{"compound": "Na2InCrO4", "space_group": "C2/m", "method": "PBE+U", "largest local spin magnetic moment μ_spin [μB]": 2.875}
{"compound": "high quartz (silica)", "system": "-1.6% (0001) biaxial strain", "method": "PET-MAD-S 1.6 (machine-learned potential)", "frequency of the lowest Γ-point optical mode (negative values denote imaginary frequencies) [cm⁻¹]": -96.60}
{"compound": "ordered SrHf0.5Ti0.5O3", "space_group": "Amm2, orthorhombic", "method": "DFT-r2SCAN", "remark": "doubtful", "harmonic mean of the directional hole effective masses [mₑ]": 1.359}
{"compound": "Mo4GaSe8", "space_group": "F-43m", "system": "-1.6% biaxial strain in the (001) plane", "method": "DFT-PBEsol", "atomic volume [Å³/atom]": 19.6, "measured": "unstrained Mo4GaSe8 (F-43m): volume = 20.20 Å³/atom (100 K, diffraction)"}
{"compound": "WGeSi", "space_group": "I4mm, tetragonal", "system": "-3.6% uniaxial deformation along [110]", "method": "LAK", "D(E) averaged from about 0.2 eV below to about 0.2 eV above EF [states/eV per atom]": 0.108}
{"compound": "ordered HgS0.5Se0.5", "space_group": "R-3m, rhombohedral", "method": "DFT-PBEsol", "D(E) averaged from about 0.2 eV below to about 0.2 eV above EF [states/eV per atom]": 0.523, "mean Fermi speed [10⁵ m/s]": 5.201}
{"compound": "Li2PdSb", "space_group": "F-43m, cubic", "method": "DFT-PBEsol", "ρ_calc [g/cm³]": 6.447, "average nearest-neighbour interatomic distance [Å]": 2.726, "lattice parameter a [Å]": 6.294, "Sb-site bond length averaged over the 8 nearest neighbours [Å]": 2.726}
{"compound": "Ba2ZnAsBi", "space_group": "Ima2", "system": "+1.6% uniaxial strain along [100]", "method": "DFT-PBE", "E_strain [meV atom⁻¹]": 1.464, "applied uniaxial stress (σ > 0 for tension) [GPa]": 0.867}
{"compound": "ordered PbHf0.5Ti0.5O3", "space_group": "R3m, rhombohedral", "method": "WC", "average electron effective mass [mₑ]": 0.93}
{"compound": "ordered In0.25Ga0.75Se0.75S0.25", "space_group": "P3m1, trigonal", "system": "+1.5% (0001) biaxial strain", "method": "PBE+D3(BJ)", "average electron effective mass [mₑ]": 0.10}
{"compound": "Rh2CdSn", "space_group": "Fm-3m, cubic", "system": "pressurized to 5 GPa", "method": "DFT-PBEsol", "D(E) averaged from about 0.2 eV below to about 0.2 eV above EF [states/eV per atom]": 0.594, "mean Fermi speed [10⁵ m/s]": 3.866}
{"compound": "PbGe2Te3", "space_group": "P-3m1, trigonal", "method": "PET-MAD-S 1.6 (machine-learned potential)", "atomic volume [Å³/atom]": 29.4}
{"compound": "ordered Cd0.5Zn0.5Te", "space_group": "P3m1, trigonal", "method": "rSCAN", "theoretical Eg (direct) [eV]": 1.206}
{"compound": "ZrWC2", "space_group": "P-6m2", "system": "+2.4% biaxial strain in the (0001) plane, other dimensions held", "method": "DFT-PBE", "D(E) averaged from about 0.2 eV below to about 0.2 eV above EF [states/eV per atom]": 0.652, "mean Fermi speed [10⁵ m/s]": 2.909}
{"compound": "BC2N", "space_group": "P2221, orthorhombic", "method": "DFT-PBEsol", "theoretical band gap [eV]": 2.02, "measured": "BC2N (phase not stated): band gap = 2.0 eV"}
{"compound": "GeScSbS4", "space_group": "I-4m2, tetragonal", "method": "DFT-PBEsol", "ρ_calc [g/cm³]": 4.095, "average nearest-neighbour interatomic distance [Å]": 2.588, "lattice parameter a [Å]": 5.312, "length of lattice vector c [Å]": 10.56, "Sc-site bond length averaged over the 6 nearest neighbours [Å]": 2.622}
{"compound": "PbHgSe2", "system": "two-dimensional crystal", "method": "DFT (LDA)", "remark": "doubtful", "E_vac − E_CBM [eV]": 5.33}
{"compound": "ordered InP0.5As0.5", "space_group": "P3m1, trigonal", "method": "B3PW91", "theoretical band gap [eV]": 0.80}
{"compound": "FeCoNi2", "space_group": "F-43m", "method": "EAM (force field)", "atomic volume [Å³/atom]": 11.3}
{"compound": "Pb2SbTaO6", "space_group": "P4/mmm, tetragonal", "system": "pressurized to 8 GPa", "method": "LAK", "atomic volume [Å³/atom]": 13.9}
{"compound": "ordered Zr0.5Ti0.5Te2", "system": "two-dimensional crystal, -1.2% in-plane biaxial strain", "method": "DFT-PBEsol", "vacuum work function [eV]": 4.87}
{"compound": "Ba3SrNb2O9", "space_group": "P-3m1, trigonal", "system": "lattice fixed to that of Ba3SrRu2O9", "method": "DFT-PBEsol", "average nearest-neighbour interatomic distance [Å]": 2.140, "Nb-site bond length averaged over the 6 nearest neighbours [Å]": 1.968}
{"compound": "niobium oxytrichloride", "space_group": "P-421m, tetragonal", "method": "rev-vdW-DF2", "remark": "doubtful", "harmonic mean of the directional hole effective masses [mₑ]": 2.245}
{"compound": "InGaSe2", "system": "sheet, +3% biaxial strain in its plane", "method": "HSE06@PBE", "E_vac − E_CBM [eV]": 4.25}
{"compound": "BeTe3", "space_group": "P-421m, tetragonal", "method": "PET-OMat-S (machine-learned potential)", "remark": "doubtful: it relaxed to a cell whose proportions differ from the given one's by over 8%", "atomic volume [Å³/atom]": 31.3}
{"compound": "phi-AgIn2", "space_group": "I4/mcm", "system": "+0.8% biaxial strain in the (001) plane", "method": "DFT-PBE", "remark": "doubtful: the k-mesh, or the interpolation on it, may be too coarse", "D(E) averaged from about 0.2 eV below to about 0.2 eV above EF [states/eV per atom]": 0.428, "E_strain [meV atom⁻¹]": 0.911, "average in-plane stress (σxx + σyy)/2 (tensile > 0) [GPa]": 0.530}
{"compound": "Janus SnSSe", "method": "PET-MAD-S 1.6+D3(BJ) (machine-learned potential)", "elastic stiffness c44 [GPa]": 9.83}
{"compound": "silver iodide-IV", "system": "+3% (001) biaxial strain", "method": "PBE+D3(BJ)", "lattice parameter a [Å]": 4.523, "length of lattice vector c [Å]": 5.956, "ρ_calc [g/cm³]": 6.399, "average nearest-neighbour interatomic distance [Å]": 2.893, "distance from iodine to the closest atom in its first coordination shell [Å]": 2.893, "longest I bond length in the first coordination shell [Å]": 2.893, "measured": "unstrained AgI (wurtzite, P63mc): density = 5.73 g/cm³ (X-ray density)"}
{"compound": "VReTe4", "system": "two-dimensional crystal", "method": "DFT-PBEsol", "ionization energy [eV]": 4.77}
{"compound": "ordered Sn0.25Ge0.75Se", "system": "two-dimensional crystal, +0.8% in-plane biaxial strain", "method": "DFT-PBE", "remark": "doubtful", "average electron effective mass [mₑ]": 0.24}
{"compound": "Al2B3N5", "space_group": "Cm", "system": "-3% biaxial strain in the (001) plane", "method": "PET-OMat-S (machine-learned potential)", "atomic volume [Å³/atom]": 8.4}
{"compound": "ordered CuIn0.5Al0.5O2", "space_group": "C2/m, monoclinic", "method": "PET-OMat-S (machine-learned potential)", "atomic volume [Å³/atom]": 12.2}